Calculated properties

Q: What does PBEsol give for GaAlPAs (Pmm2, no. 25) ((100)-plane biaxial strain: +1.5%) (remark: doubtful)?
A: The static dielectric constant is 12.8.

Task: estimate the PBEsol result for UPSe (P4/nmm) (+2.4% uniaxial strain along [001], other dimensions held).
Answer: net magnetic moment 0.71 μB/atom
Experimentally, unstrained UPSe (I4/mmm) has a saturation moment per atom of 0.3433 μB (5 K, spontaneous moment from easy-axis magnetisation).

Task: estimate the r2SCAN result for La$_{6}$MoO$_{12}$ (R-3, no. 148) (remark: doubtful).
Answer: mean electron effective mass 5.59 m_e

Task: estimate the r2SCAN+SOC result for Ti$_{2}$GeN (R-3m, no. 166).
Answer: volume 12.9 Å³/atom

Task: estimate the BEEF-vdW result for C$_{6}$H$_{11}$AuCl$_{2}$S$_{3}$ (P2$_{1}$2$_{1}$2$_{1}$, no. 19) (uniaxial [001] strain of -1%).
Answer: calculated band gap 3.40 eV

Q: What does PBEsol give for Ba$_{3}$Tb$_{2}$O$_{5}$Cl$_{2}$ (I4/mmm, no. 139)?
A: The elastic constant C44 is 22.39 GPa, the largest spin moment on one atom is 5.760 μB, the Poisson's ratio (Hill average) is 0.311, the longitudinal speed of sound in a polycrystal is 4.316 km/s, the transverse speed of sound in a polycrystal is 2.259 km/s and the elastic Debye temperature is 277.4 K.

Q: What does PBEsol give for Al2STe2 (Imm2)?
A: The mean electron effective mass is 0.38 m_e.

Task: estimate the PBEsol result for SiGe (Pnnm).
Answer: shear modulus (Hill average) 56.12 GPa, Young's modulus (Hill average) 137.1 GPa, Poisson's ratio (Hill average) 0.221, Vickers hardness (empirical estimate) 8.475 GPa and longitudinal speed of sound in a polycrystal 6.340 km/s

Q: What does PBEsol give for ZnCdAl$_{4}$O$_{8}$ (F-43m, no. 216) (pressure: 8 GPa)?
A: The volume is 9.7 Å³/atom.

Task: estimate the HISS result for ScTe (P63/mmc) (+1.5% biaxial strain in the (10-10) plane).
Answer: energy relative to the unstrained cell 4.080 meV/atom and mean in-plane stress, positive in tension 1.720 GPa

Task: estimate the optB86b-vdW+U result for Gd$_{2}$Pt$_{5}$Si$_{2}$ (P4/mmm, no. 123).
Answer: net magnetic moment 1.58 μB/atom

Task: estimate the r2SCANh result for Li$_{5}$SbO$_{5}$ (C2/m, no. 12) (keeping the Li$_{5}$BiO$_{5}$ lattice).
Answer: calculated band gap 4.30 eV

Task: estimate the PBEsol result for Cr$_{2}$AlC MAX phase.
Answer: density of states within about 0.2 eV of the Fermi level 0.811 states/eV per atom, shear modulus (Hill average) 147.5 GPa, Young's modulus (Hill average) 356.3 GPa, elastic constant C11 397.4 GPa, elastic constant C12 90.49 GPa and elastic constant C13 117.0 GPa
When it is measured, the shear modulus is 116 GPa (sample of density 5.1 g/cm3) and the Young's modulus is 299 GPa (polycrystal, sintered, density 4.95 g/cm3, parallel to compaction direction).

Q: What does LAK give for RaCrF$_{6}$ (R-3m, no. 166)?
A: The net magnetic moment is 0.25 μB/atom.

Q: What does PBEsol give for CrPd$_{5}$Te (P4/mmm, no. 123) (pressure: 4 GPa)?
A: The volume is 16.0 Å³/atom.

Q: What does r2SCAN give for KCaBi (P4/nmm, no. 129)?
A: The lowest optical phonon at the zone centre (negative if imaginary) is 51.46 cm⁻¹.

Q: What does HSE06+BSE give for NaCaPbNbO$_{6}$ (F-43m, no. 216)?
A: The refractive index at 589 nm with excitons is 2.226.

Task: estimate the BEEF-vdW result for MgV2O4 (Cmcm) (spins alternating (010) planes) (remark: doubtful: it includes the strain energy of another functional's geometry).
Answer: energy relative to the ferromagnetic start -45.53 meV per V atom

Q: What does rSCAN give for Cs2Cu2SnTe4 (C222) (remark: doubtful: the gap is so narrow that the bands may be inverted)?
A: The hole mass (harmonic mean over directions) is 0.413 m_e.

Q: What does MACE-MPA-0 (machine-learned potential) give for Mn$_{2}$Ag$_{3}$ (I4/mmm, no. 139) (remark: not the ground state)?
A: The lowest optical phonon at the zone centre (negative if imaginary) is 96.26 cm⁻¹.

Task: estimate the PBEsol result for RuCoSi4 (R-3m).
Answer: formation energy -0.45 eV/atom

Q: What does LMBJ give for ZrMnO$_{4}$ (P2$_{1}$/c, no. 14) (keeping the TiMnO$_{4}$ lattice)?
A: The largest spin moment on one atom is 2.491 μB.

Q: What does MACE-MPA-0 (machine-learned potential) give for RhPt$_{5}$Al$_{4}$ (P4/mmm, no. 123)?
A: The bulk modulus is 214 GPa.

Task: estimate the PBEsol result for ZrWN2 (P-6) (-3% biaxial strain in the (0001) plane).
Answer: density of states within about 0.4 eV of the Fermi level 0.169 states/eV per atom, energy relative to the unstrained cell 41.68 meV/atom and mean in-plane stress, positive in tension -19.47 GPa

Task: estimate the LDA+SOC result for Pt4CoCu5 (C2/m).
Answer: net magnetic moment 0.25 μB/atom

Task: estimate the HSE06 result for Pd6Si (P4/mmm) (at 6 GPa).
Answer: volume 14.6 Å³/atom

Task: estimate the HSE06 result for HfNi$_{6}$Ge$_{6}$ (P6/mmm, no. 191).
Answer: calculated band gap 0.00 eV

Task: estimate the PBEsol result for Hf$_{5}$Ga$_{2}$C$_{3}$ (R-3m, no. 166) ((10-10)-plane biaxial strain: -0.8%).
Answer: density of states within about 0.2 eV of the Fermi level 0.262 states/eV per atom, energy relative to the unstrained cell 2.298 meV/atom and mean in-plane stress, positive in tension -2.964 GPa

Task: estimate the r2SCAN result for Ta$_{3}$Ag (Cmmm, no. 65) (pressure: 8 GPa).
Answer: lattice constant a 3.370 Å, lattice constant b 4.385 Å, lattice constant c 9.221 Å, density 15.86 g/cm³ and mean distance to the nearest neighbour 2.765 Å

Q: What does rVV10 give for CH$_{7}$N$_{7}$O$_{4}$ (Pc, no. 7) ((001) plane strained biaxially by +3.6%, remaining dimensions unchanged) (remark: doubtful)?
A: The mean electron effective mass is 6.75 m_e.

Task: estimate the PET-OMat-S (machine-learned potential) result for RbKLiAs (P21/m) (remark: without LO-TO splitting).
Answer: highest zone-center phonon frequency 460 cm-1

Task: estimate the PBEsol result for AgGaS$_{2}$ (R-3m, no. 166) ([11-20]–[1-100] shear strain: +0.75%) (remark: doubtful).
Answer: hole mass (harmonic mean over directions) 0.556 m_e